Computed values

At the r²SCAN level, CoRh4 (I4/m) shows a near-Fermi-level density of states (DOS, window half-width ≈ 0.2 eV) of 1.224 states/eV per atom, a spin polarization near the Fermi level of -1.40 %, a Hill-averaged shear modulus GH of 115.0 GPa, an isotropic Young's modulus in the Voigt–Reuss–Hill (VRH) scheme of 298.9 GPa, an elastic stiffness c11 of 379.6 GPa and an elastic stiffness c12 of 165.7 GPa. At the GGA-PBEsol level, CdGeNSr2 (P21/m) (-3% biaxial strain in the (001) plane, other dimensions held) shows a near-Fermi-level density of states (DOS, window half-width ≈ 0.2 eV) of 0.411 states/eV per atom and a mean in-plane stress σ∥ (positive = tensile) of -4.186 GPa. According to GGA-PBEsol, Ru2Co2Ni (I4mm) has a near-Fermi-level density of states (DOS, window half-width ≈ 0.2 eV) of 1.445 states/eV per atom, a spin polarization near the Fermi level of -0.50 %, a Hill-averaged shear modulus GH of 151.9 GPa, an isotropic Young's modulus in the Voigt–Reuss–Hill (VRH) scheme of 379.8 GPa, an elastic stiffness c11 of 457.7 GPa and an elastic stiffness c12 of 105.6 GPa. According to LDA, Bi4Hf5 (I4/m) (+1.6% biaxial strain in the (001) plane, other dimensions held) has a near-Fermi-level density of states (DOS, window half-width ≈ 0.2 eV) of 0.984 states/eV per atom. According to SCAN, Ge3Ru4V (I4/mmm) has a near-Fermi-level density of states (DOS, window half-width ≈ 0.2 eV) of 0.286 states/eV per atom and a highest spin magnetic moment among all atomic sites of 0.932 μ_B. According to PBEsol+SOC, As3Gd2Ir4Mn (P-4m2) has a near-Fermi-level density of states (DOS, window half-width ≈ 0.2 eV) of 0.514 states/eV per atom, a highest spin magnetic moment among all atomic sites of 6.717 μ_B and a maximum absolute local orbital moment of 0.080 μ_B. At the GGA-PBEsol level, Ba2PdRhSn4 (Amm2) shows a near-Fermi-level density of states (DOS, window half-width ≈ 0.2 eV) of 0.446 states/eV per atom. According to SCAN, BaMgPb (P4/nmm) has a near-Fermi-level density of states (DOS, window half-width ≈ 0.2 eV) of 0.154 states/eV per atom. At the GGA-PBEsol level, L12 Fe3Ga (Pm-3m) (-2.25% uniaxial strain along [111]) shows a near-Fermi-level density of states (DOS, window half-width ≈ 0.2 eV) of 0.570 states/eV per atom, an average Fermi velocity of 2.646 10⁵ m/s, a spin polarization near the Fermi level of 0.89 %, a highest spin magnetic moment among all atomic sites of 2.284 μ_B, a magnetocrystalline anisotropy energy (MAE, easy axis positive) of -0.014 meV atom⁻¹ and a MCA energy density (+ easy axis, − easy plane) of -0.194 MJ/m³. In experiments on unstrained Fe3Ga (Fm-3m), the ordered moment is 1.7 μB (for Fe). According to vdW-DF-cx, Ga4LaMg (P6/mmm) (remark: doubtful) has a near-Fermi-level density of states (DOS, window half-width ≈ 0.2 eV) of 0.393 states/eV per atom. According to r²SCAN, Cu3V (Fm-3m) has a near-Fermi-level density of states (DOS, window half-width ≈ 0.2 eV) of 0.535 states/eV per atom and an average Fermi velocity of 2.946 10⁵ m/s. According to GGA-PBEsol, ε-NbN (P63/mmc) (at 6 GPa) has a near-Fermi-level density of states (DOS, window half-width ≈ 0.2 eV) of 0.540 states/eV per atom.